First-principles data

monoclinic Ca4Fe14O25 (10-1) (C2) by r2SCAN+U => ionization energy 5.31 eV
orthorhombic barium disilicate (Pnma) by HSE06 hybrid DFT => calculated least direct gap 6.84 eV
orthorhombic KNa3Ni8Co4O16 (Cmmm) by r2SCAN+U+rVV10 => largest atomic moment 1.66 μB, magnetisation 0.00 T, lead of parallel spins over the best other order -101 meV per magnetic atom
monoclinic Sr3CaPt2 (C2/m) by r2SCAN meta-GGA => volume 34.6 Å³/atom
monoclinic CrRuB8 (P2_1/c) by r2SCAN meta-GGA => largest atomic moment 0.89 μB, magnetisation 0.00 T, size of the spin polarisation at Fermi level 0.00 %, lead of parallel spins over the best other order -15 meV per magnetic atom
monoclinic La4Cu3WO12 (P2_1/c) by r2SCAN+U => largest atomic moment 0.65 μB, magnetisation 0.00 T, lead of parallel spins over the best other order -64 meV per magnetic atom
trigonal Sc2In2Zr2N3 (P-3m1), no spin by r2SCAN meta-GGA => energy of formation -1.43 eV/atom
orthorhombic ScCu (Pnma) by r2SCAN meta-GGA => shear modulus 30 GPa, Young's modulus 82 GPa
trigonal K2Zr6C3O6 (P-31m) by r2SCAN meta-GGA => density 5.02 g/cm³, energy above competing phases 41 meV/atom, cohesive energy 6.77 eV/atom, states at Fermi level 0.16 per eV per atom
cubic Na3LiDy4Cu24O32 (Im-3) by r2SCAN+U (remark: 4f moments left out) => largest atomic moment 0.59 μB, magnetisation 0.00 T, lead of parallel spins over the best other order -72 meV per magnetic atom
triclinic Ti4Pd20AgAu11In4 (P-1) by r2SCAN meta-GGA => bulk modulus 165 GPa
orthorhombic ScNiP (210) (Pnma) by r2SCAN meta-GGA => adsorption energy of whole CH4 in r2SCAN -0.22 eV
orthorhombic CoZnB (Cmcm) by r2SCAN meta-GGA => density 7.67 g/cm³, energy above competing phases 75 meV/atom, states at Fermi level 0.29 per eV per atom
rhombohedral Sr2IrBe (R3m) by r2SCAN+rVV10 => shear modulus 12 GPa, Young's modulus 33 GPa
orthorhombic Ta3Si (Cmcm) by r2SCAN meta-GGA => energy of formation -0.44 eV/atom; vs measured: Ta3Si (P42/n): formation enthalpy = -36.9 kcal/mol (298 K)
tetragonal sodium thiophosphate (P-42_1c) by HSE06 hybrid DFT => calculated band gap 3.44 eV; vs measured: band gap = 4.05 eV (powder, UV-vis diffuse reflectance)
hexagonal BaScGa (P-62m) by DFT (PBEsol) => calculated band gap 0.00 eV
LiZr2N3 (Immm) by DD-r2SCANH with spin-orbit coupling => calculated band gap 1.68 eV
Mg5TeSe4 (R-3m) by r2SCAN meta-GGA => calculated band gap 1.02 eV
alpha-sodium ferrite by PBE0 => calculated least direct gap 4.43 eV, density 4.35 g/cm³, energy above competing phases 47 meV/atom; vs measured: NaFeO2 (phase not stated): density = 4.05 g/cm³
orthorhombic V2SiO5 (Fddd) by r2SCAN+U => bulk modulus 200 GPa
hexagonal Tl3Sb (P6_3/m), no spin by r2SCAN+rVV10 => volume 30.7 Å³/atom
tetragonal pentaniobium trisilicide (213) (I4/mcm) by RPBE => adsorption energy of O by RPBE -2.46 eV
Sr2TaN3 (C2/c) by r2SCAN meta-GGA => net moment 0.00 μB/atom
Zr5Cd4PbB8 (P3m1), (0001) surface by r2SCAN meta-GGA => surface energy 0.16 J/m2
trigonal CsSc2S3 (P-3m1) by r2SCAN meta-GGA => shear modulus 40 GPa, Young's modulus 99 GPa
hexagonal BiPdTe (21-30) (P6_3/mmc) by r2SCAN+rVV10 (remark: perhaps lowered by a distortion) => surface energy 0.14 J/m2
Bi2Hg3OF10 (P1) by G0W0 with spin-orbit coupling => calculated band gap 4.89 eV
Li8Sr3Ca3Si4N12 (P2) by an estimate of Ce³⁺'s light (PBEsol ΔSCF and a learned potential's force constants) => estimated Stokes shift of Ce³⁺ 0.21 eV, estimated width of each of Ce³⁺'s two emission bands at 300 K 194 meV
monoclinic GeO(SO4) (C2/c) by HSE06 hybrid DFT => calculated band gap 5.56 eV
Zr2Mo3C5 (P-6m2), (10-11) surface by r2SCAN meta-GGA => surface energy 2.79 J/m2
cubic gallium nitride by HSE06+D3 => volume 11.1 Å³/atom; vs measured: GaN (P63mc): volume = 11.52 Å³/atom (diffraction)